Simulation summary

r2SCAN run on cubic K3Bi (Fm-3m) finished: volume = 39.8 Å³ per atom [experimental value: K3Bi (P63/mmc): volume 45.17 Å³/atom (diffraction)]